Computed values

At the PBE level, orthorhombic CRe2SiY (space group No. 63) (+2% biaxial strain in (001), no Poisson relaxation) shows an electronic DOS in a window of about ±0.2 eV centered on the Fermi energy of 0.487 states/eV per atom, a strain energy of 17.23 meV/atom and an average in-plane stress (tensile positive) of 8.482 GPa.
At the WC level, tetragonal Ag2Ni (space group No. 139) (remark: doubtful) shows an electronic DOS in a window of about ±0.2 eV centered on the Fermi energy of 0.663 states/eV per atom.
According to rev-vdW-DF2, Ga2S2Te (space group I41md) has a calculated direct band gap of 2.052 eV.
According to PBE, rhombohedral CoIr (space group No. 166) (remark: not the ground state) has an electronic DOS in a window of about ±0.2 eV centered on the Fermi energy of 1.425 states/eV per atom, a Fermi velocity averaged over the Fermi surface of 3.830 10⁵ m/s, a spin polarization around the Fermi energy of -12.38 % and a largest local magnetic moment (spin contribution) of 1.520 Bohr magnetons.
At the PET-OMat-S (machine-learned potential) level, tetragonal CuO4Y2 (space group No. 139) (pressure: 8 GPa) shows a mean atomic volume of 12 Å3/atom.
According to GW (G0W0@PBE), trigonal InN3ScY (space group No. 156) has a calculated band gap E_g of 2.0 eV.
According to PBE, KNbO3 (space group Pm-3m) (+2% biaxial strain in the (001) plane) (remark: without LO-TO splitting) has a highest optical phonon frequency at Γ of 465 1/cm. Experimentally, unstrained KNbO3 (cubic, Pm-3m) has a highest zone-centre phonon of 815 cm⁻¹ (1180 K, LO3 mode, IR reflectance).
According to PBE, trigonal CoCuNi (space group No. 156) has a net magnetic moment μ of 0.7 μB per atom.
According to PBEsol, CoPd (space group R-3m) (-0.5% uniaxial strain along [0001]) has an electronic DOS in a window of about ±0.2 eV centered on the Fermi energy of 1.082 states/eV per atom, a Fermi velocity averaged over the Fermi surface of 3.557 10⁵ m/s, a spin polarization around the Fermi energy of -73.71 %, a largest local magnetic moment (spin contribution) of 1.907 Bohr magnetons, a strain energy of 0.375 meV/atom and an axial stress under uniaxial loading (tensile positive) of -1.688 GPa. In the lab, unstrained CoPd (phase not stated) shows an ordered moment of 1.97 μB (for Co, neutron diffraction).
According to HSE06@PBE, monoclinic As2O7W (space group No. 14) (+1.6% (010) biaxial strain) has a calculated direct band gap of 4.218 eV.
According to PBE, tetragonal ordered BaZr0.5Ti0.5O3 (space group No. 123) (pressure: 8 GPa) (remark: doubtful) has a hole effective mass (harmonic mean over directions) of 1.285 m_e.
At the PBEsol level, CaPbTi2O6 (space group P4/mmm) (at 8 GPa) shows a mean atomic volume of 11 Å3/atom.
At the MACE-MPA-0 (machine-learned potential) level, trigonal CdMn3Se4 (space group No. 156) shows an arithmetic mean of the Voigt and Reuss shear moduli of 13.39 GPa, a Hill-averaged Young's modulus of 36.32 GPa, an elastic stiffness coefficient c11 of 64.48 GPa, an elastic stiffness coefficient c12 of 37.00 GPa, an elastic stiffness coefficient c13 of 30.17 GPa and an elastic stiffness coefficient c33 of 57.33 GPa.
At the PBEsol level, trigonal Al2Ge2La (space group No. 164) (-0.75% (0001) biaxial strain) shows a min. optical phonon freq. at Γ (imag. as negative) of 101.0 1/cm.
At the PBEsol level, monoclinic ordered Zr0.5Ti0.5N (space group No. 10) (-1.2% uniaxial strain parallel to [001]) shows an electronic DOS in a window of about ±0.4 eV centered on the Fermi energy of 0.372 states/eV per atom, a strain energy of 1.745 meV/atom and an axial stress under uniaxial loading (tensile positive) of -4.478 GPa.
At the PBEsol level, tetragonal B2Ir3Pt3Ta2 (space group No. 99) shows an electronic DOS in a window of about ±0.2 eV centered on the Fermi energy of 0.365 states/eV per atom.
According to PBE, rhombohedral N2SnTi (space group No. 166) (pressure: 10 GPa) has an electronic DOS in a window of about ±0.2 eV centered on the Fermi energy of 0.172 states/eV per atom and a Fermi velocity averaged over the Fermi surface of 2.733 10⁵ m/s.
According to GFN1-xTB (tight binding), tetragonal Ni3RuSi8 (space group No. 123) has a min. optical phonon freq. at Γ (imag. as negative) of -103.8 1/cm.
According to PBEsol, monoclinic CCrNTi (space group No. 8) (+2.4% biaxial strain in (001), no Poisson relaxation) has a net magnetic moment μ of 0.0 μB per atom.
According to rev-vdW-DF2, hexagonal CdPbSe2 (space group No. 187) (constrained to the PbZnSe2 lattice) has an average nearest-neighbor distance of 2.673 Å and a ⟨d_NN⟩ (Cd site, 3-fold coordination) of 2.560 Å.
At the PBE level, trigonal Ca2ClSb (space group No. 156) shows a formation energy per atom of -1.5 eV/atom.
At the PBEsol level, rhombohedral ordered Hf0.8Zr0.2N (space group No. 166) (-0.5% uniaxial strain parallel to [11-20]) shows a mean atomic volume of 11 Å3/atom.
At the PBE level, monoclinic HfO8Sn3 (space group No. 12) shows a hole effective mass (harmonic mean over directions) of 1.618 m_e.
According to PBEsol, rhombohedral PbS2Zn (space group No. 166) has a mean atomic volume of 20 Å3/atom.
According to HSE06@PBE, monoclinic O10SbTa3 (space group No. 6) has a calculated band gap E_g of 3.6 eV.
According to PET-OMAD-S (machine-learned potential), monoclinic ordered Hf0.5Ti0.5Si (space group No. 11) (-1.6% uniaxial strain parallel to [100]) has a mean atomic volume of 16 Å3/atom.
According to PBE, rhombohedral ordered CdSe0.4Te0.6 (space group No. 160) has a calculated band gap E_g of 0.2 eV. As measured, CdSe0.4Te0.6 (alloy) has a band gap of 1.32 eV (minimum of gap versus composition).
At the rev-vdW-DF2 level, rhombohedral NiSe (space group No. 160) shows an a-axis length of 9.953 Å, a lattice parameter c of 3.329 Å, a D_calc of 7.203 g cm⁻³, an average nearest-neighbor distance of 2.372 Å and a d_min(Ni–any atom) of 2.372 Å. Measurements on NiSe (R3m) find a = 10.007, c = 3.333 Å (millerite type) and a density of 7.22 g/cm³ (mäkinenite (γ), calculated from X-ray cell).
According to HSE06@PBE, a nanosheet of BiSbSnTe4 (biaxially strained in plane by -1%) has a calculated band gap E_g of 0.9 eV.
At the r²SCAN level, orthorhombic BFe (space group No. 62) shows a net magnetic moment μ of 0.9 μB per atom. Measurements on it find a saturation moment per atom of 0.549 μB (powder, magnetometry).
According to MACE-MPA-0 (machine-learned potential), tetragonal Ba2O6SnTi (space group No. 123) (constrained to the Sr2TiSnO6 lattice) has a bulk elastic modulus of 200 GPa.
According to PBE, L12 Ni3Fe (space group Pm-3m) (-3% biaxial strain in the (001) plane) has a total DOS at the Fermi energy of 0.786 states/eV per atom, a Fermi velocity averaged over the Fermi surface of 3.078 10⁵ m/s, a spin polarization around the Fermi energy of -62.20 %, a largest local magnetic moment (spin contribution) of 2.867 Bohr magnetons, a strain energy of 19.06 meV/atom and an average in-plane stress (tensile positive) of -9.583 GPa. In experiments on unstrained Ni3Fe (Cu3Au type, Pm-3m), the ordered moment is 2.97 μB (for Fe, ordered, neutron diffraction).